First-principles data

## antifluorite sodium sulfide (Fm-3m), under 2 GPa pressure
GLLB-SC results
calculated direct gap E_g,dir: 5.926 eV

## AlBN2 (R3m)
PBEsol results
calculated direct gap E_g,dir: 3.815 eV

## LiKSe (P4/nmm), (110) in-plane biaxial strain of -0.75%
AM05 results
calculated direct gap E_g,dir: 2.689 eV

## 2H-silicon carbide (P63mc), under 6 GPa pressure
rSCAN results
calculated direct gap E_g,dir: 4.495 eV
experiment: SiC (cubic, F-43m) at ambient pressure: smallest direct gap 6.0 eV (300 K)

## rock salt barium sulfide (Fm-3m), (001)-plane biaxial strain: +2%, cell clamped out of plane
HSE06@PBE results
calculated direct gap E_g,dir: 3.208 eV
experiment: unstrained BaS (NaCl type, Fm-3m): smallest direct gap 3.94 eV (single crystal, 2 K, direct gap at X point)

## AlBP2 (P-4m2), +1% [100] uniaxial strain
PBE0 results
calculated direct gap E_g,dir: 2.168 eV

## GaB2N2P (I-4m2), (001) in-plane biaxial strain of +3.6%
GW (G0W0 from PBEsol) results
calculated direct gap E_g,dir: 1.941 eV

## Li2ZrN2 (P-3m1), +1.6% biaxial strain in the (0001) plane
PBEsol results
calculated direct gap E_g,dir: 2.496 eV

## GaYN2 (P3m1), (0001) in-plane biaxial strain of -1%
HSE06@PBE results
calculated direct gap E_g,dir: 2.423 eV

## B3 beryllium selenide, +2.4% [110] uniaxial strain
B3LYP results
calculated direct gap E_g,dir: 5.830 eV
experiment: unstrained BeSe (zincblende, F-43m): smallest direct gap 5.5 eV (direct gap at zone centre)

## zinc blende ZnSe, under 1 GPa pressure
GW (G0W0 from PBE) results
calculated direct gap E_g,dir: 2.462 eV
experiment: ZnSe (F-43m) at ambient pressure: band gap 2.6 eV (300 K)

## antifluorite lithium oxide, under 2.5 GPa pressure
GLLB-SC results
calculated direct gap E_g,dir: 9.440 eV

## BN (F-43m), at 16 GPa
GW (G0W0 from PBEsol) results
calculated direct gap E_g,dir: 11.30 eV
experiment: BN (hexagonal (h-BN), P63/mmc): smallest direct gap 6.45 eV (film, doped, 300 K, photocurrent excitation spectroscopy)

## ScLiS2 (R-3m), under 4 GPa pressure
MS2 results
calculated direct gap E_g,dir: 2.948 eV

## wurtzite aluminum nitride, (0001)-plane biaxial strain: +2%, cell clamped out of plane
GW (G0W0 from PBE) results
calculated direct gap E_g,dir: 5.311 eV
experiment: unstrained AlN (wurtzite, P63mc): band gap 6.23 eV (direct)

## zinc-blende BP (F-43m)
PBE+rVV10L results
calculated direct gap E_g,dir: 3.393 eV
experiment: BP (F-43m): smallest direct gap 4.25 eV (film, photo- and electroreflectance)

## InScN2 (P-4m2), on the lattice of InGaN2
PBEsol results
calculated direct gap E_g,dir: 2.309 eV

## antifluorite lithium selenide, under 2 GPa pressure
HSEsol results
calculated direct gap E_g,dir: 4.553 eV

## t-zirconia, (001)-plane biaxial strain: +3%, cell clamped out of plane
GW (G0W0 from PBE) results
calculated direct gap E_g,dir: 5.066 eV
experiment: ZrO2 (tetragonal, P42/nmc): smallest direct gap 5.87 eV (film, nanostructure, 5 nm layers in Al2O3 nanolaminate, Al2O3 absorption subtracted, optical transmission and reflection)

## GaInN2 (R3m), +1% uniaxial deformation along [0001], cell otherwise fixed
r2SCAN results
calculated direct gap E_g,dir: 0.493 eV
experiment: In0.5Ga0.5N (alloy, wurtzite, P63mc): band gap 1.75 eV (film, 295 K, optical absorption)

## alpha-LiGaO2 (R-3m)
PBE results
calculated direct gap E_g,dir: 3.975 eV
experiment: LiGaO2 (Pna21): band gap 5.6 eV (powder, optical band gap)

## B1 sodium chloride, under 6 GPa pressure
GW (G0W0 from PBE) results
calculated direct gap E_g,dir: 8.783 eV
experiment: NaCl (rock-salt, Fm-3m) at ambient pressure: band gap 8.5 eV (approximate)

## zinc aluminate spinel (Fd-3m), +2.4% uniaxial deformation along [001], cell otherwise fixed
LDA results
calculated direct gap E_g,dir: 3.997 eV

## C (Fd-3m), +1.6% biaxial strain in the (001) plane
PBE0@PBE results
calculated direct gap E_g,dir: 7.175 eV
experiment: unstrained C (diamond, Fd-3m): smallest direct gap 7.3 eV